Calculated properties

Calculations on Ge_{Al} (site 1 of 3) in TaRh4Al5 (P4/mmm) (1 in 20) with GGA-PBEsol yield a near-Fermi-level density of states (DOS, window half-width ≈ 0.4 eV) of 0.372 states/eV per atom.
With GGA-PBEsol, we obtain for Hf2Ti2CrN4 (Cm) a magnetic moment of 0.03 Bohr magnetons per atom.
With TM, we obtain for Ti substituting for Ta in TaReSi (P31m) (1 in 9) a near-Fermi-level density of states (DOS, window half-width ≈ 0.4 eV) of 0.540 states/eV per atom.
With PET-OMat-S+D3(BJ) (machine-learned potential), we obtain for Vac_{S}^0 (next to 3 Hf) in HfPtS4 (P-3m1) (24-atom cell, from the pure elements) a defect formation enthalpy ΔHf of 4.09 eV.
Calculations on Hf2Ta2Te3SSe4 (Cm) with vdW-DF3-opt2 yield a near-Fermi-level density of states (DOS, window half-width ≈ 0.4 eV) of 0.435 states/eV per atom.
Calculations on a (11-20) film of Sr2BiI (about 10 Å thick (on the ordered crystal's own axes), with Sb for the outermost Bi) with GGA-PBEsol yield an ionization potential of 3.69 eV.
Calculations on Sc2HfRu3 (P4/mmm) with HSE12 yield a calculated band gap Eg of 0.00 eV.
Calculations on NbMo3S3Se5 (Cm) with HSE yield a near-Fermi-level density of states (DOS, window half-width ≈ 0.4 eV) of 0.242 states/eV per atom.
Calculations on the (10-10) surface of Zr3RhGa5 (P-62m) (22.9 Å film) with r²SCAN yield a calculated band gap Eg of 0.00 eV.
Calculations on the (100) facet of SrCa4S5 (C2/m) (5.8 Å film) with mTASK yield a calculated smallest valence-to-conduction band gap at the same k-point of 3.378 eV.
Calculations on the (11-20) facet of Cd3ZnS4 (R3m) (6.0 Å film) with BEEF-vdW yield an electron affinity (EA) of 4.30 eV.
With r²SCAN, we obtain for Nb2GaC (R-3m) a near-Fermi-level density of states (DOS, window half-width ≈ 0.4 eV) of 0.455 states/eV per atom.
With EAM (force field), we obtain for Ni3Cu7 (C2/m) a Hill-averaged shear modulus GH of 58.21 GPa, a polycrystalline Young's modulus (Hill) of 154.7 GPa, a ν_VRH of 0.329, a polycrystalline longitudinal elastic wave velocity vl of 5.093 km s⁻¹, a speed of sound (shear waves, polycrystal) of 2.572 km s⁻¹ and a Debye temperature from elastic wave velocities of 378.0 K.
Calculations on Fe3CuSb4Te4 (Pm) with HSE (remark: not the ground state; doubtful) yield a ΔHf of -0.03 eV per atom.
Calculations on a (100)-oriented film of YNiSiN (about 7 Å thick (on the ordered crystal's own axes)) with HSE yield a near-Fermi-level density of states (DOS, window half-width ≈ 0.2 eV) of 0.428 states/eV per atom.
Calculations on CsIF (I4/mmm) with PBEsol+D3 yield an electron effective mass of 0.87 m_e.
Calculations on Sb_{Y}^0 in K2YSbTe4 (P2/m) (32-atom cell) with HSE yield a calculated largest gap near EF of 1.711 eV and a calculated energy separation between the highest filled and lowest empty states of 1.711 eV.
With MS-B86bl, we obtain for the (101) facet of HfCuGe2 (P4/nmm) (3.5 Å film) a calculated band gap Eg of 0.00 eV. In experiments on bulk HfCuGe2 (P4/nmm), the band gap is 0 eV (a metal, no gap).
Calculations on Au_{Ag}^0 in Au2Ag (Pnma) (24-atom cell, Au-rich) with LDA (remark: doubtful: it includes the strain energy of another functional's geometry) yield a defect formation enthalpy ΔHf of 0.01 eV.
Calculations on a (100)-oriented film of Fe3Ir (about 8 Å thick ({0001} on the underlying hexagonal axes), with Ru for the outermost Fe) with PBEsol+DMFT yield a largest persistent d-electron local moment in the paramagnet of 0.664 μB, a largest instantaneous d-shell moment m_inst of 1.952 μB and an effective mass enhancement of 1.459.
Calculations on Si_{N} (site 1 of 3) in Ga3AlN3P (Pm) (1 in 12) with GGA-PBEsol yield a substitution energy E_sub of 3.76 eV.
Calculations on Fr2NbBr6 (Fm-3m) with optB86b-vdW (remark: doubtful: it includes the strain energy of another functional's geometry) yield a ΔHf of -1.62 eV per atom.
With PET-OMat-S (machine-learned potential), we obtain for Ni3PdPt4Bi8 (P-3m1) a ΔHf of -0.17 eV per atom.
Calculations on Ru_{Si} in gupeiite (Fe3Si) (1 in 8) with GGA-PBEsol yield a near-Fermi-level density of states (DOS, window half-width ≈ 0.4 eV) of 0.971 states/eV per atom, a spin polarization near the Fermi level of 16.01 %, a net μ_spin per cell of 40.82 μB and a largest local spin magnetic moment μ_spin of 2.485 μB.
Calculations on SrGd2Al2O7 (I4/mmm) with TM yield a largest local spin magnetic moment μ_spin of 6.755 μB.
With HISS, we obtain for GdLuO3 (Pnma) a magnetic moment of 1.40 Bohr magnetons per atom.
Calculations on Ba4BiTeO (Cmcm) with HSE yield a near-Fermi-level density of states (DOS, window half-width ≈ 0.4 eV) of 0.586 states/eV per atom.
Calculations on Co_{Au} in auricupride (AuCu3) (1 in 8) with r²SCAN+rVV10 (remark: doubtful) yield a net μ_spin per cell of 1.974 μB.
Calculations on Ti substituting for Sc (site 2 of 3) in Sc5Ir3 (P-1) (1 in 20) with GGA-PBEsol yield a substitution energy E_sub of 0.58 eV.
Calculations on the (10-11) facet of Y2Pd6B (R-3m) (9.7 Å film) with GGA-PBEsol yield a surface formation energy of 1.38 J/m².
Calculations on In_{Zn} in Ti2PdZn (F-43m) (1 in 8) with r²SCAN yield a substitution energy E_sub of -0.28 eV.
Calculations on a sheet of TaMoTe4 (Pmn21) (2 layers) with LDA (remark: doubtful) yield an E_vac − EF of 5.12 eV.